First-principles data

HSE06@PBE gives BiCa4OP (I4mm) (+1% biaxial strain in the (100) plane) a calculated band gap of 1.87 eV.

DFT (r2SCAN) gives CoFeNi2 (Pmmm) (on the lattice of FeCoPt2) a calculated band gap of 0.00 eV.

HSE06@PBE predicts that GeSiO4 (P63) (-3% biaxial strain in the (0001) plane, other dimensions held) has a calculated band gap of 6.23 eV.

hybrid DFT (HSE06) gives SrCoOTe (Cmcm) a calculated band gap of 0.00 eV.

DFT (r2SCAN) gives Ba2N2O12Si6Sr (P3) (at 6 GPa) a calculated band gap of 5.53 eV.

PBE0@PBE gives alpha-trisilicon tetranitride (-0.8% uniaxial strain along [0001]) a calculated band gap of 6.73 eV. Experimentally, unstrained Si3N4 (P31c) has an optical gap of 5.6 eV (powder, diffuse reflectance edge).

HSE06@PBE gives CdMgO4Zn2 (Pm) (+2.4% uniaxial strain along [010]) a calculated band gap of 2.32 eV.

hybrid DFT (HSE06) predicts that hexagonal diamond Si (P63/mmc) has a calculated band gap of 1.00 eV. Experimentally, Si (P63/mmc) has a band gap of 1.2 eV (4-layer polytype, optical transmission).

GW (G0W0 from PBE) gives CdS2Sn (R3m) a calculated band gap of 1.15 eV.

HSEsol predicts that ordered Si0.5Ge0.5 (P3m1) has a calculated band gap of 0.96 eV. Measurements on Si0.5Ge0.5 (alloy, amorphous) find an optical gap of 1.43 eV (film, hydrogenated a-Si,Ge:H, about 50 at.% Ge, magnetron sputtered, Tauc plot).

HSEsol gives CuKS3Zr (Cmcm) a calculated band gap of 1.48 eV. As measured, it has a band gap of 1.4 eV (powder, diffuse reflectance).

r2SCAN+rVV10 gives TiMoCoAl (Pmmm) (+3% biaxial strain in the (010) plane, other dimensions held) a calculated band gap of 0.00 eV.